When Pt2IBr3 (space group P1) is calculated with HSE06, the computed energy gap is 2.34 eV.

When the Ta-Pt-Al compound TaPtAl (space group F-43m, No. 216) (cell parameters taken from TaPtGa) is calculated with r2SCAN, the computed energy gap is 0.82 eV.

We ran GW (G0W0@PBEsol) on Ba2ICl3 (space group Cm) and found that its computed energy gap is 6.07 eV.

We ran r2SCAN50 on Sr3BAsO3 (space group P63/mmc, No. 194) and found that its computed energy gap is 5.01 eV.

We ran M06-HF on In5P3As2 (space group Imm2) and found that its computed energy gap is 4.92 eV. As measured, In5P3As2 (alloy, F-43m) has a band gap of 0.93 eV (film, 4 K, photoluminescence).

When BiAsO4 (space group I41/a) (-0.5% biaxial strain in the (110) plane) is calculated with r2SCAN, the computed energy gap is 3.53 eV.

When SrPdP (space group P63/mmc) is calculated with HSE06, the computed energy gap is 0.00 eV.

We ran HSE06 on magnesium zinc telluride (MgZnTe2) (space group P-4m2, No. 115) (superlattice period 3 + 3) and found that its computed energy gap is 2.57 eV.

When calcium orthosilicate (space group Fddd, No. 70) is calculated with HSE06, the computed energy gap is 6.00 eV.

We ran DD-RSH-CAM on AgGaTe2 (space group I-42d) (-2.25% uniaxial strain along [110]) and found that its computed energy gap is 1.38 eV. In the lab, unstrained AgGaTe2 (I-42d) shows a band gap of 1.36 eV.

We ran r2SCAN+SOC on Rb2InBi (space group Cmcm) (on the lattice of Rb2AuBi) and found that its computed energy gap is 0.00 eV.

We ran r2SCAN+rVV10 on beryllium manganese telluride (BeMn3Te4) (space group P3m1, No. 156) (remark: not the ground state) and found that its computed energy gap is 0.62 eV.

When Bi2S2Te (space group C2/m) (+1.5% uniaxial strain along [100]) is calculated with LDA (VWN), the computed energy gap is 0.96 eV.

We ran CAM-B3LYP+SOC on Cd3Hg2Se5 (space group R3m) (-1% biaxial strain in the (10-10) plane) and found that its computed energy gap is 2.73 eV.

We ran LDA on GaRbBr2Cl (space group P-1, No. 2) and found that its computed energy gap is 3.09 eV.

We ran HSEsol on the Sc-Zr-Zn compound ScZrZn2 (space group Amm2, No. 38) and found that its computed energy gap is 0.00 eV.